First-principles data

| formula | space group | case | experiment | method | volume [Å³ per atom] |
|---|---|---|---|---|---|
| Ti3NbAl12 | Im-3m | - | - | SevenNet-0 (machine-learned potential) | 15.8 |
| Ga2B2N3As | P3m1 | under an applied pressure of 4 GPa | - | r2SCAN+rVV10 | 11.6 |
| SnSSe | Ima2 | Ima2 order with 57% unlike pairs | - | LDA | 29.1 |
| rutile-type tantalum dioxide | - | - | TaO2 (I41/a): volume 11.31 Å³/atom (diffraction) | HSE06 | 11.7 |
| WCo7 | Fm-3m | +2% biaxial strain in the (001) plane | - | PET-OMat-S (machine-learned potential) | 11.5 |
| CaVSe3 | Pnma | - | - | HSEsol | 21.1 |
| BaZnSb2 | P4/nmm | ε_biax = +1.6% in the (001) plane | - | r2SCAN | 31.0 |
| TiAg6Al5 | Cmmm | - | - | PBEsol | 16.2 |